* TlGaSSe (space group P63mc): rVV10 G$_{H}$ 13.44 GPa, Young's modulus (Voigt–Reuss–Hill average) 34.88 GPa, C$_{11}$ 60.62 GPa, C$_{12}$ 19.79 GPa, C$_{13}$ 15.80 GPa, C$_{33}$ 40.19 GPa
* tetragonal ordered ZnS$_{0.5}$Te$_{0.5}$ (space group P$\bar{4}$m2, tetragonal), -1.6% strain applied along the [001] axis: r2SCAN meta-GGA a-axis length 4.102 Å, cell length c 5.634 Å, theoretical density 5.086 g cm⁻³, average distance from each atom to its closest neighbor 2.442 Å, minimum first-shell distance around S 2.391 Å, maximum first-shell bond length around sulfur 2.391 Å
* rhombohedral P (space group R$\bar{3}$m, rhombohedral), at a pressure of 4 GPa: r2SCAN+D3(BJ) (remark: without LO-TO splitting) ω$_{max}$(Γ) 614 cm^-1 [lab value: P (orthorhombic A17 black phosphorus, Cmce) at ambient pressure: highest zone-centre phonon = 467 cm⁻¹ (Raman)]
* MgCdHg2Se4 (space group Cm): DFT (PBEsol) mean atomic volume 28.0 A^3/atom
* rhombohedral Ti$_{2}$SiN (space group R$\bar{3}$m, rhombohedral): DFT (PBEsol) Debye characteristic temperature from elastic data 488.6 K
* monoclinic AlGa$_{3}$Se$_{2}$S$_{2}$ (space group Pm, monoclinic): r2SCAN+D3(BJ) theoretical E$_{gap}$ 1.60 eV
* tetragonal Au$_{2}$CdGeTe$_{4}$ (space group I$\bar{4}$, tetragonal): r2SCAN meta-GGA DOS within ~0.4 eV of E$_{F}$ 0.141 states/eV per atom, ω$_{max}$(Γ) of the simulation cell 203.2 cm^-1
* CaMg6La (space group P-6m2): r2SCAN+SOC (remark: doubtful: it includes the strain energy of another functional's geometry) formation energy -0.06 eV per atom